ZnAlPS (space group R3m) was studied in PBEsol, where its V/N equals 20 Å3/atom.
KMgAs (space group P4/nmm) was studied in RPBE, where its V/N equals 29 Å3/atom.
wurtzite cadmium oxide was studied in PBE, where its V/N equals 17 Å3/atom. Experiment gives CdO (Fm-3m) a volume of 12.94 Å³/atom (diffraction).
Within PBEsol, K4PbI6 (space group Pbam) (+2% uniaxial strain along [001]) is found to have a V/N of 41 Å3/atom.
FeCr2S2Se2 (space group C2/m) (+0.8% biaxial strain in the (001) plane) was studied in PBE, where its V/N equals 18 Å3/atom.
Within LDA, FePtNi2 (space group Pmmm, orthorhombic) (-2.4% biaxial strain in the (001) plane) is found to have a V/N of 11 Å3/atom.
ZrTi3O8 (space group Cm, monoclinic) (+2% biaxial strain in the (010) plane) was studied in rigid-ion Morse (force field), where its V/N equals 13 Å3/atom.
Within r²SCAN, TaNb2N3 (space group P-6m2, hexagonal) (+1.5% biaxial strain in the (0001) plane) is found to have a V/N of 11 Å3/atom.